Computed values

Measurements on Pd (Fm-3m) find a volume of 14.75 Å³/atom (diffraction). We ran GFN1-xTB (tight binding) on Pd and found that its cell volume per atom is 15.8 A^3/atom.

We ran SevenNet-l3i5+D3(BJ) (machine-learned potential) on Au2CdGeSe4 in I-42m and found that its cell volume per atom is 26.4 A^3/atom.

When CuPt-ordered In0.5Al0.5P in R3m (-3% biaxial strain in the (0001) plane) is calculated with PBEsol+D3(BJ), the cell volume per atom is 21.3 A^3/atom.

When CuAu-ordered GaAlN2 in P-4m2 is calculated with r2SCAN meta-GGA, the cell volume per atom is 10.9 A^3/atom.

We ran MACE-MPA-0 (machine-learned potential) on GeSiCSn in P3m1 and found that its cell volume per atom is 18.8 A^3/atom.

We ran MACE-MPA-0 (machine-learned potential) on Na2TaNbO6 in Cm and found that its cell volume per atom is 12.9 A^3/atom.

In the lab, Mo3Si (Pm-3n) shows a volume of 14.61 Å³/atom (diffraction). We ran DFT (PBE) on A15 Mo3Si and found that its cell volume per atom is 14.8 A^3/atom.

We ran DFT (PBE) on In2O in Pn-3m and found that its cell volume per atom is 22.1 A^3/atom.